Calculations on trigonal Ta2W2MoN5 (space group P3m1) (under uniaxial strain of +2.4% in the [0001] direction) with r2SCAN meta-GGA yield a volume of 10.5 Å³ per atom.
Calculations on monoclinic Cs2RbInI4 (space group P2/m) with mBEEF yield a volume of 54.6 Å³ per atom.
Calculations on rhombohedral InGa2AlAs4 (space group R3m) with AM05 yield a volume of 24.2 Å³ per atom.
Calculations on ZrPtGeSi (space group Pmn21) with AM05 yield a volume of 16.4 Å³ per atom.
Calculations on orthorhombic copper(I) dicyanamide (space group Cmcm) with SevenNet-l3i5+D3(BJ) (machine-learned potential) (remark: doubtful: it relaxed to a cell whose proportions differ from the given one's by over 8%) yield a volume of 12.6 Å³ per atom.
With r2SCAN+rVV10, we obtain for LaCoAl5 (space group P4/mmm) (at 4.5 GPa) a volume of 17.5 Å³ per atom.
Calculations on rhombohedral yttrium sesquiselenide (space group R-3c) with DFT (PBEsol) yield a volume of 28.0 Å³ per atom.
With r2SCAN+SOC, we obtain for tetragonal Ba2InO4 (space group I4/mmm) a volume of 16.9 Å³ per atom.
Calculations on cubic ScWF6 (space group Fm-3m) with HSE06 hybrid DFT yield a volume of 16.6 Å³ per atom.
With r2SCAN meta-GGA, we obtain for trigonal SrCaAu2P2 (space group P-3m1) a volume of 22.0 Å³ per atom.
Calculations on Ge2Nb2O7 (space group C2/m) with HSE06 hybrid DFT yield a volume of 12.9 Å³ per atom.
With PET-OMAD-S (machine-learned potential), we obtain for MgCdSeS (space group I41md) a volume of 20.0 Å³ per atom.
Calculations on HfIrCu (space group Cmcm) (-0.8% biaxial strain in the (010) plane) with DFT (PBEsol) yield a volume of 15.7 Å³ per atom.
Calculations on trigonal BaIr2O6 (space group P-31m) with MACE-MPA-0 (machine-learned potential) yield a volume of 15.9 Å³ per atom.
Calculations on 1T-titanium(IV) sulfide (under uniaxial strain of +2% in the [11-20] direction) with HSE06+D3(BJ) yield a volume of 18.1 Å³ per atom. As measured, unstrained TiS2 (P-3m1) has a volume of 19.14 Å³/atom (diffraction).
With SevenNet-l3i5+D3(BJ) (machine-learned potential), we obtain for Mg2Hg2Se3Te (space group P3m1) (+2% biaxial strain in the (0001) plane) a volume of 30.0 Å³ per atom.
With HSE06+D3, we obtain for tetragonal VSbO5 (space group P4/nmm) a volume of 13.7 Å³ per atom.
With DFT-LDA, we obtain for trigonal GeSi10C (space group P3m1) (under biaxial strain of -1% in the (0001) plane) a volume of 17.8 Å³ per atom.
With revTPSS, we obtain for Ca2STe (space group R3m) a volume of 37.4 Å³ per atom.
With HSE06 hybrid DFT, we obtain for cubic Pt2Mg3In (space group Pn-3m) a volume of 20.7 Å³ per atom.
With AM05, we obtain for rhombohedral Ba2SrV2O8 (space group R-3m) a volume of 15.3 Å³ per atom.
Calculations on tetragonal Al4SnSiTe2 (space group I-4) with r2SCAN-L yield a volume of 28.2 Å³ per atom.
Calculations on tetragonal HfZrSn2Te8 (space group I-4m2) with r2SCAN meta-GGA yield a volume of 35.2 Å³ per atom.
Calculations on monoclinic Pb2Sn2HgS5 (space group Cm) with DFT (PBEsol) yield a volume of 24.5 Å³ per atom.
Calculations on fcc iridium (space group Fm-3m) (under biaxial strain of -1.6% in the (111) plane) with vdW-DF2 yield a volume of 15.5 Å³ per atom. Measurements on unstrained Ir (Fm-3m) find a volume of 14.15 Å³/atom (diffraction).
Calculations on RhSn2 (space group I4/mcm) with MACE-MPA-0 (machine-learned potential) yield a volume of 20.1 Å³ per atom. As measured, it has a volume of 19.25 Å³/atom (diffraction).
Calculations on tetragonal Pd2CuSn (space group P4/mmm) with DFT (PBEsol) yield a volume of 15.1 Å³ per atom.
With HSE06 hybrid DFT, we obtain for Sb3AsN4O4 (space group P1) a volume of 19.2 Å³ per atom.
Calculations on NbNi4 (space group I4/m) with r2SCAN meta-GGA yield a volume of 11.8 Å³ per atom.
With r2SCAN meta-GGA, we obtain for hexagonal RbCdSb (space group P63/mmc) a volume of 37.5 Å³ per atom.
With HSE06 hybrid DFT, we obtain for cubic Ba3Ca (space group Fm-3m) a volume of 60.5 Å³ per atom.
Calculations on tetragonal K4OBr2 (space group I4/mmm) with DFT (PBEsol) yield a volume of 30.3 Å³ per atom. When it is measured, the volume is 31.25 Å³/atom (diffraction).